First-principles data

* C8H6S2 (P21/c), +0.75% uniaxial strain along [001]: PBEsol+D3(BJ) calculated E$_{gap}$ 2.62 eV
* MnZn3Te2Se2 (Cmm2): DFT (PBEsol) (remark: not the ground state) reciprocal of the direction-averaged inverse hole effective mass 0.279 mₑ, G$_{Hill}$ 20.63 GPa, VRH Young's modulus 50.79 GPa, highest spin moment of any atom 4.036 Bohr magnetons, Hill-averaged Poisson ratio 0.231, isotropic aggregate V$_{P}$ 3.256 km/s
* VCu3 (P63/mmc): DFT (r2SCAN) total magnetic moment per atom 0.00 μB/atom
* Zn$_{2}$AlNS$_{2}$ (Cmc2$_{1}$, no. 36): SevenNet-0+D3(BJ) (machine-learned potential) (remark: without LO-TO splitting) highest phonon wavenumber at q = 0 (without LO–TO splitting) 688 cm^-1
* CrGaB$_{2}$O$_{6}$ (R$\bar{3}$, no. 148), +0.75% uniaxial strain along [0001]: PET-OMat-S (machine-learned potential) strain energy per atom 0.306 meV per atom, stress along the uniaxial loading direction (positive for tension) 1.431 GPa
* CoNi$_{4}$Si$_{10}$ (C2/m, no. 12), -2% uniaxial strain along [001]: PET-OMat-S (machine-learned potential) average volume per atom 13.0 Å3/atom
* RbInHf$_{2}$O$_{6}$ (P4/mmm, no. 123): MACE-MPA-0 (machine-learned potential) bulk elastic modulus 126 GPa
* Sb (C2/m, no. 12): rVV10 average volume per atom 33.3 Å3/atom [experiment: Sb (R-3m): volume 30.20 Å³/atom (diffraction)]
* S4VW (Cmm2, orthorhombic), constrained to the WMoS4 lattice: rev-vdW-DF2 near-Fermi-level density of states (DOS, window half-width ≈ 0.2 eV) 0.516 states/eV per atom
* YNiO$_{2}$ (P4/mmm, no. 123), on the lattice of LaNiO2: MACE-MPA-0 (machine-learned potential) elastic constant C$_{44}$ 26.86 GPa, Hill-averaged Poisson ratio 0.139
* Ca$_{4}$Ir$_{2}$RhPtN$_{4}$ (Fmmm, no. 69): PBEsol+SOC near-Fermi-level density of states (DOS, window half-width ≈ 0.4 eV) 0.355 states/eV per atom
* HfSn$_{2}$Se$_{6}$ (C2/m, no. 12): r2SCAN+D3(BJ) calculated lowest direct bandgap 0.728 eV
* PdPtSn2S6 (Cm): rev-vdW-DF2 electron band mass 0.42 mₑ
* NaSbTe$_{2}$ (Amm2, no. 38), P1 order with 50% unlike pairs: DFT (r2SCAN) E − E(C2/c ordering) 8.582 meV per atom
* TiAg$_{2}$Al$_{5}$ (I4/mmm, no. 139), on the lattice of TiCo2Al5: DFT (r2SCAN) near-Fermi-level density of states (DOS, window half-width ≈ 0.2 eV) 0.358 states/eV per atom, G$_{Hill}$ 87.81 GPa, VRH Young's modulus 232.4 GPa, elastic constant C$_{11}$ 321.8 GPa, elastic constant C$_{12}$ 135.1 GPa, elastic constant C$_{13}$ 200.2 GPa
* CdPbHg$_{6}$Se$_{8}$ (Pm, no. 6): revTPSS ΔE$_{f}$ -0.21 eV atom⁻¹
* BeCdGe$_{2}$As$_{4}$ (I$\bar{4}$2m, no. 121), on the lattice of BeZnGe2As4: hybrid DFT (HSE06) calculated lowest direct bandgap 0.525 eV
* Pb$_{2}$Cd$_{2}$SeTe$_{3}$ (I4/mmm, no. 139): DFT (PBEsol) average volume per atom 28.9 Å3/atom
* LaF3 (P63/mmc), -2% uniaxial strain along [0001]: QSGW strong-absorption onset (α = 10 μm⁻¹) 13.19 eV, reflectance R at λ = 589 nm 4.454 %, RI at 589 nm 1.535, extinction coefficient k at 589 nm 0.000, RI at 193 nm 1.585, extinction coefficient k at 193 nm 0.000 [experiment: unstrained LaF3 (P-3c1): refractive index 1.615 (single crystal, at 442 nm, 300 K)]
* K$_{2}$CdGeSe$_{3}$S (Cm, no. 8): PET-OMat-S (machine-learned potential) average volume per atom 28.4 Å3/atom
* tetragonal SrHfO3 (I4/mcm): HSE06+BSE lowest direct exciton binding energy 0.546 eV, BSE refractive index at 589 nm 2.132
* CdPb4S3Se2 (I4/mmm): DFT (r2SCAN) average volume per atom 27.0 Å3/atom
* Cs2US4 (I4/mmm): DFT (PBEsol) wavenumber of the lowest-lying optical phonon at the Brillouin zone centre (negative if imaginary) 48.48 cm^-1
* LiIrS$_{2}$ (P$\bar{3}$m1, no. 164): MACE-MPA-0+D3(BJ) (machine-learned potential) G$_{Hill}$ 42.53 GPa, VRH Young's modulus 106.2 GPa, elastic constant C$_{11}$ 207.6 GPa, elastic constant C$_{12}$ 81.11 GPa, elastic constant C$_{13}$ 41.64 GPa, elastic constant C$_{33}$ 53.56 GPa
* Al$_{5}$MoRh$_{4}$ (P4/mmm, no. 123): DFT (r2SCAN) bulk elastic modulus 206 GPa
* Au$_{7}$Co (Fm$\bar{3}$m, no. 225): hybrid DFT (HSE06) (remark: not the ground state) average volume per atom 17.1 Å3/atom
* RbLiAg$_{2}$Se$_{2}$ (C2/m, no. 12): PET-OMat-S (machine-learned potential) wavenumber of the lowest-lying optical phonon at the Brillouin zone centre (negative if imaginary) 37.10 cm^-1
* RuGa2Al6 (P-62m): DFT (r2SCAN) density 4.699 g/cm³, average nearest-neighbor distance ⟨d$_{NN}$⟩ 2.578 Å, lattice parameter a 7.099 Å, unit cell dimension c 3.258 Å, Ru-site bond length averaged over the 9 nearest neighbours 2.563 Å
* Pb4CdS2Se3 (R3m), at 8 GPa: r2SCANh (remark: doubtful) calculated E$_{gap}$ 0.61 eV
* Li$_{2}$AgAsSeS$_{3}$ (Cm, no. 8), +2.4% biaxial strain in the (100) plane, other dimensions held: DFT (r2SCAN) calculated E$_{gap}$ 1.53 eV
* MnCu$_{2}$Ga (F$\bar{4}$3m, no. 216): MACE-MPA-0 (machine-learned potential) (remark: without LO-TO splitting) highest phonon wavenumber at q = 0 (without LO–TO splitting) 201 cm^-1
* CCl$_{4}$ (Fdd2, no. 43): PBEsol+D3 calculated lowest direct bandgap 4.087 eV